According to r2SCAN+D3(BJ), V substituting for Zr (next to 4 S and 2 Te) in Hf2Zr2S7Te (Pm) (1 in 4) (remark: doubtful) has a D(E) averaged from about 0.4 eV below to about 0.4 eV above E_F of 0.142 states/eV per atom, a total spin moment per cell of 1.271 Bohr magnetons and a largest atomic spin magnetic moment of 1.492 Bohr magnetons. At the HISS level, a neutral Ga vacancy (site 4 of 4) in Ga2AlN3 (Pm) (48-atom cell) shows a calculated max. energy gap near E_F of 1.459 eV, a calculated energy of the lowest unoccupied state relative to the highest occupied state of 1.043 eV, a total spin moment per cell of 3 Bohr magnetons and a largest atomic spin magnetic moment of 0.646 Bohr magnetons. Experimentally, Ga2AlN3 (alloy, P63mc) has a band gap of 4.09 eV (film, photoluminescence peak). According to vdW-DF3-opt1, the hexagonal ScTiIr(10-10) surface (P-62m, no. 189) (film thickness 15.0 Å) has a D(E) averaged from about 0.2 eV below to about 0.2 eV above E_F of 1.237 states/eV per atom. According to PET-OMat-S+D3(BJ) (machine-learned potential), zinc-site indium (In_Zn) (site 2 of 3) in trigonal Cd3Zn3Se2Te4 (P3m1, no. 156) (site fraction 1/9) has a ΔE_sub of 0.69 eV. According to r2SCAN+D3(BJ), the rhombohedral ordered ScTe0.5Se0.5(10-10) surface (R-3m, no. 166) (film thickness 11.4 Å) has a D(E) averaged from about 0.2 eV below to about 0.2 eV above E_F of 0.704 states/eV per atom. According to r2SCAN, La substituting for Sr in Cs2SrMgBr6 (Fm-3m) (25% La) has a unit cell dimension a of 11.32 Å, a mean distance between the dopant and its 6 nearest neighbours of 2.995 Å and a volume change per atom of 0.278 %. According to PBEsol, triclinic TiNb2As (P1, no. 1) (remark: doubtful: it relaxed to a cell whose proportions differ from the given one's by over 8%) has a D(E) averaged from about 0.4 eV below to about 0.4 eV above E_F of 0.811 states/eV per atom. According to r2SCAN, nickel-site platinum (Pt_Ni) in orthorhombic CaNiGa4 (Pmma, no. 51) (site fraction 1/4) has a unit cell dimension a of 7.599 Å, a b-axis lattice constant of 4.005 Å, a unit-cell edge length c of 6.926 Å, a mean distance between the dopant and its 9 nearest neighbours of 2.640 Å and a volume change per atom of 1.911 %. According to HSE06, the (11-20) surface of RbY2TlS4 (P-6m2) (4.0 Å film) has a calculated electronic band gap of 3.74 eV. At the r2SCAN level, the tetragonal W5RuPt4(101) surface (P4/mmm, no. 123) (film thickness 10.8 Å) shows an average nearest-neighbor distance of 2.649 Å, a slab thickness between the outermost nuclei of 10.14 Å and a smallest interatomic separation of 2.485 Å. According to HSE06, the orthorhombic Ge2Si(100) surface (Cmc2_1, no. 36) (H-passivated thin film, t = 11.8 Å) has a calculated electronic band gap of 1.62 eV. According to PET-OMAD-S (machine-learned potential), the tetragonal BaYBi(100) surface (I4/mmm, no. 139) (film thickness 4.9 Å) has a surface energy of 0.55 J m-2. According to optB88-vdW, the tetragonal Hf2Ta2NbC5(001) surface (I4/mmm, no. 139) (film thickness 11.2 Å) (remark: doubtful: it includes the strain energy of another functional's geometry) has a surface energy of 1.96 J m-2. At the SG4 level, ZrCu2Ga (P63/mmc) shows a D(E) averaged from about 0.2 eV below to about 0.2 eV above E_F of 0.447 states/eV per atom. According to PBEsol, oxygen-site nitrogen (N_O) (next to 4 In) in hexagonal ordered In1.5Al0.5O3 (P-6m2, no. 187) (site fraction 1/18) has a total spin moment per cell of 1 Bohr magnetons and a largest atomic spin magnetic moment of 0.344 Bohr magnetons. At the PBEsol level, the (110) surface of RbAlS2 (Ama2) (13.1 Å film) shows a valence band maximum below the vacuum level of 5.34 eV. At the vdW-DF-cx level, tetragonal TlAlPo2 (I4/mcm, no. 140) shows an E_form of -0.28 eV/atom. At the PBEsol level, neutral gallium on the indium site (Ga_In) in trigonal InGa3P2As2 (P3m1, no. 156) (relative to the pure elements, supercell of 32 atoms) shows a formation energy E_f of -0.42 eV. According to HSE06, niobium-site tantalum (Ta_Nb) (next to 6 Nb, 5 Si and 4 Ti) in orthorhombic Ti5Nb5Si6 (Amm2, no. 38) (site fraction 1/10) has a D(E) averaged from about 0.4 eV below to about 0.4 eV above E_F of 0.538 states/eV per atom. At the PET-OMat-S (machine-learned potential) level, monoclinic FeP (C2/m, no. 12) shows a mean atomic volume of 11.5 A^3/atom. In experiments on FeP (Pna21), the volume is 11.65 Å³/atom (diffraction). At the r2SCAN level, a neutral native manganese interstitial (Mn_i) in monoclinic Mn4CrO8 (C2/m, no. 12) (relative to the pure elements, supercell of 26 atoms) (remark: not the ground state; doubtful) shows a formation energy E_f of -2.75 eV. According to mBEEF, cubic antiperovskite Ca3GeO (Pm-3m, no. 221) has a calculated max. energy gap near E_F of 0.405 eV and a calculated energy of the lowest unoccupied state relative to the highest occupied state of 0.405 eV. Measurements on Ca3GeO (Imma) find an optical gap of 0.8 eV (from a Tauc plot for a direct gap, at room temperature, by diffuse reflectance, on a pressed powder). According to r2SCAN, a neutral copper vacancy (V_Cu) (6-fold site) in tetragonal CaCu2Zn2 (I4/mmm, no. 139) (relative to the pure elements, supercell of 30 atoms) has a formation energy E_f of 0.59 eV. According to r2SCAN, CoPdPt2Se6 (R-3) has a mean atomic volume of 20.4 A^3/atom. According to HSE06, the tetragonal ordered Hg0.5Zn0.5Se(110) surface (I-42d, no. 122) (film thickness 4.2 Å) has a surface energy of 0.19 J m-2. At the HSE06 level, the (110) surface of Y5PtZn4 (P4/mmm) (5.0 Å film) shows a D(E) averaged from about 0.2 eV below to about 0.2 eV above E_F of 1.029 states/eV per atom. According to HSE06+D3(BJ), neutral boron in an interstitial position (B_i) in trigonal Sb3Te2S (P-3m1, no. 164) (relative to the pure elements, supercell of 48 atoms) (remark: doubtful: it includes the strain energy of another functional's geometry) has a formation energy E_f of 2.24 eV. According to PET-OMat-S (machine-learned potential), a neutral indium vacancy (V_In) (site 1 of 2) in monoclinic Y3Sc2In3N8 (C2/m, no. 12) (relative to the pure elements, supercell of 32 atoms) has a formation energy E_f of 4.48 eV. According to r2SCAN, cubic TiPdPb (F-43m, no. 216) has a unit cell dimension a of 6.268 Å. At the TASK level, a thin film exposing the (110) face of MgF2 (about 10 Å thick, with bromine in place of the outermost fluorine) shows a valence band maximum below the vacuum level of 5.16 eV. According to HSE12, the (11-20) surface of SmTlS2 (R-3m) (4.1 Å film) has a magnetic moment of 1.25 μB/atom. At the PBEsol level, the trigonal Rb2YScS4(11-20) surface (P-3m1, no. 164) (film thickness 3.9 Å) shows a surface energy of 0.42 J m-2.